[r2SCAN meta-GGA] hexagonal CeNi₅ (P6/mmm), at 12 GPa, started as Imm2 (remark: doubtful: it includes the strain energy of another functional's geometry): enthalpy relative to the P6/mmm phase = -0.110 meV per atom
[GGA-PBEsol] tetragonal PbTiO₂S (P4/mmm), at 5 GPa: unit cell dimension a = 3.892 Å, lattice parameter c = 4.801 Å, density = 7.286 g/cc, mean NN distance = 2.198 Å, minimum first-shell distance around S = 2.401 Å, distance from sulfur to the furthest atom in its first coordination sphere = 2.401 Å
[MACE-MPA-0 (machine-learned potential)] tetragonal NdYAu₂Bi₄ (P4mm): modulus of rigidity (Hill average) = 17.90 GPa, Hill-averaged Young's modulus = 48.58 GPa, elastic stiffness constant C11 = 73.92 GPa, elastic stiffness constant C12 = 36.87 GPa, elastic stiffness constant C13 = 51.61 GPa, elastic stiffness constant C33 = 96.05 GPa
[GFN1-xTB (tight binding)] β-GaN: V/N = 12.9 Å3/atom [lab value: GaN (P63mc): volume 11.52 Å³/atom (diffraction)]
[AM05] BaTiO3 (I4/m), +2% biaxial strain in the (001) plane, other dimensions held: orientationally averaged effective hole mass (harmonic average) = 2.255 m_e
[GGA-PBE] AlSb: unit cell dimension a = 6.218 Å, density = 4.109 g/cc, mean NN distance = 2.693 Å [lab value: a = 6.136 Å (zincblende, 298 K), density 4.26 g/cm³ (cubic, 298 K)]
[LDA (VWN)] Sr3PbF8 (Pm-3m): average electron effective mass = 1.04 m_e
[GGA-PBE] Sn2GeSi3N8 (Pm), -3% biaxial strain in the (010) plane: average electron effective mass = 0.33 m_e
[r²SCAN+rVV10] Mo, at 5 GPa: V/N = 15.3 Å3/atom [lab value: Mo (Im-3m) at ambient pressure: volume 15.57 Å³/atom (diffraction)]
[GFN1-xTB (tight binding)] hexagonal SiC (P6₃/mmc): V/N = 9.6 Å3/atom [lab value: SiC (24-layer polytype, R3m): volume 10.37 Å³/atom (diffraction)]
[PET-OMAD-S (machine-learned potential)] trigonal ZrSi₇C₈ (P3m1): formation energy = -0.16 eV atom⁻¹
[GGA-PBE] tetragonal SbTe₄ (P4/mcc), on the lattice of NbTe4: wavenumber of the lowest-lying optical phonon at the Brillouin zone centre (negative if imaginary) = -41.22 cm⁻¹
[MACE-MPA-0 (machine-learned potential)] orthorhombic TaNbS₅ (Imma): formation energy = -0.61 eV atom⁻¹
[GGA-PBEsol] monoclinic Sc₂O₃: formation energy = -3.59 eV atom⁻¹ [lab value: Sc2O3 (C-type (bcc), Ia-3): formation enthalpy -1909 kJ/mol (298.15 K)]
[rSCAN] L10 PtPd (remark: doubtful: it includes the strain energy of another functional's geometry): configurational energy (R-3m ordering taken as zero) = 7.628 meV per atom
[r²SCAN+D3(BJ)-ATM] BaSnP2O8 (C2/m), +0.8% uniaxial strain along [001]: average electron effective mass = 0.63 m_e
[MACE-MPA-0+D3(BJ) (machine-learned potential)] monoclinic MgCdZnO₃ (Cm), +1% uniaxial strain along [001]: energy relative to the unstrained structure = 0.179 meV per atom, uniaxial stress (+ tensile, − compressive) = 0.437 GPa
[GLLB-SC] trigonal PbAs₂CSe₅ (P3m1) (remark: doubtful: the gap is so narrow that the bands may be inverted): average electron effective mass = 0.16 m_e
[GGA-PBEsol] orthorhombic Sr₂ZrSnO₆ (Pmm2): calculated bandgap = 2.63 eV
[GGA-PBE] monoclinic YScGa₂N₄ (Cm), at 6 GPa (remark: doubtful): orientationally averaged effective hole mass (harmonic average) = 1.999 m_e
[GGA-PBEsol] rhombohedral BAlNP (R3m) (remark: without LO-TO splitting): top zone-centre optical mode = 858 cm⁻¹
[PET-OMAD-S (machine-learned potential)] Ta5VN6 (Cm): modulus of rigidity (Hill average) = 174.8 GPa, Hill-averaged Young's modulus = 437.9 GPa
[GGA-PBEsol] GeTi3C3Sn (Pm): formation energy = 0.23 eV atom⁻¹
[r²SCAN+rVV10] SnReS4 (P2/m): density = 5.918 g/cc, mean NN distance = 2.417 Å, unit cell dimension a = 5.546 Å, cell length b = 3.387 Å, lattice parameter c = 6.479 Å, interaxial angle β in the conventional cell = 92.70 degrees